Simulation summary

| Compound | Symmetry | Case | Theory | Remark | Result | lab value |
|---|---|---|---|---|---|---|
| AlBNAs | R3m, no. 160 | - | PBEsol | - | polycrystalline shear modulus in the Voigt-Reuss-Hill approximation 103.2 GPa; VRH Young's modulus 252.7 GPa; stiffness matrix element C11 337.4 GPa; stiffness matrix element C12 72.80 GPa; stiffness matrix element C13 51.49 GPa | - |
| c-BN | - | -4.5% biaxial strain parallel to (001) | PBE+D3(BJ) | - | lowest optical-branch frequency at the BZ center (negative for an imaginary mode) 1115 cm-1 | - |
| ordered Mg0.5Cd0.5Se | P3m1, no. 156 | - | LDA | - | theoretical minimum direct energy gap 1.309 eV | - |
| NaAsCO | R3m, no. 160 | - | SevenNet-l3i5 (machine-learned potential) | without LO-TO splitting | top zone-centre optical mode 2072 cm-1 | - |
| ordered Al0.75Ga0.25P | P-43m, no. 215 | - | GW (G0W0@PBE) | - | theoretical Eg 2.20 eV | - |
| Mg2SiO4 | Fd-3m | at 2.5 GPa | PBEsol | doubtful | hole eff. mass (directional harmonic avg.) 3.089 m₀ | - |
| ordered Cs0.5K0.5I | P4/mmm, no. 123 | - | PET-OMAD-S (machine-learned potential) | - | alloy formation enthalpy from the Fm-3m parent compounds KI and CsI 24.15 meV per atom | - |
| NaSbF6 | Fm-3m, no. 225 | - | PBEsol | - | isotropic Poisson ratio (VRH) 0.324; polycrystalline longitudinal sound velocity 3.468 km s⁻¹; polycrystalline shear wave velocity 1.770 km s⁻¹; θD^el 223.6 K | - |
| SrSi2 | P-3m1, no. 164 | - | PBEsol | - | crystallographic density Dx 3.503 g/cc; nearest-neighbor distance averaged over all atoms 2.648 angstrom; unit-cell parameter a 3.958 angstrom; lattice parameter c 5.024 angstrom; mean bond length between the Sr site and its 6 nearest neighbours 3.125 angstrom | SrSi2 (cubic, P4332): density 3.35 g/cm³ |
| NiSn2 | P-3m1 | - | PBEsol | - | density of states N(E) averaged over approximately EF ± 0.2 eV 0.412 states/eV per atom; mean Fermi speed 9.049 10⁵ m/s; polycrystalline shear modulus in the Voigt-Reuss-Hill approximation 26.47 GPa; VRH Young's modulus 71.30 GPa; stiffness matrix element C11 99.76 GPa; stiffness matrix element C12 56.83 GPa | - |
| antifluorite Li2Se | Fm-3m | at 6 GPa | PBEsol on HSE06 bands + spin-orbit coupling | - | direction-averaged μe at 300 K 222.6 cm² V⁻¹ s⁻¹; directionally averaged hole mobility at 300 K 57.98 cm² V⁻¹ s⁻¹ | - |
| LaZn3 | Pm-3m, no. 221 | - | PBEsol | - | lowest optical-branch frequency at the BZ center (negative for an imaginary mode) -43.22 cm-1 | - |
| TiWN | P3m1, no. 156 | - | r2SCAN | - | θD^el 509.8 K | - |
| Na3Y2LuS6 | C2/m, no. 12 | - | PBEsol | - | polycrystalline longitudinal sound velocity 4.889 km s⁻¹; polycrystalline shear wave velocity 2.895 km s⁻¹; θD^el 341.9 K | - |
| 2H-SnS2 | P-3m1, no. 164 | at a pressure of 1.5 GPa | PBEsol on HSE06 bands + spin-orbit coupling | - | direction-averaged μe at 300 K 111.2 cm² V⁻¹ s⁻¹; basal-plane component of the electron mobility tensor at 300 K 107.5 cm² V⁻¹ s⁻¹; electron mobility parallel to c at 300 K 118.5 cm² V⁻¹ s⁻¹; directionally averaged hole mobility at 300 K 31.15 cm² V⁻¹ s⁻¹; μh (⊥ c, 300 K) 10.52 cm² V⁻¹ s⁻¹; hole mobility along the c axis at 300 K 72.41 cm² V⁻¹ s⁻¹ | SnS2 (P-3m1): electron mobility 46 cm²/(V s) (single crystal, 298 K, n-type, vapor transport, annealed 500 C in <1 atm sulfur); SnS2 (P-3m1) at ambient pressure: electron mobility 50 cm²/(V s) (single crystal), electron mobility 51.5 cm²/(V s) (295 K, Hall mobility, highest value in a review's table) |
| KLuS2 | R-3m, no. 166 | - | HSE06@PBE | - | theoretical Eg 3.32 eV | optical gap 4.03 eV (at room temperature, by photoluminescence excitation, on Eu-doped single-crystalline platelets) |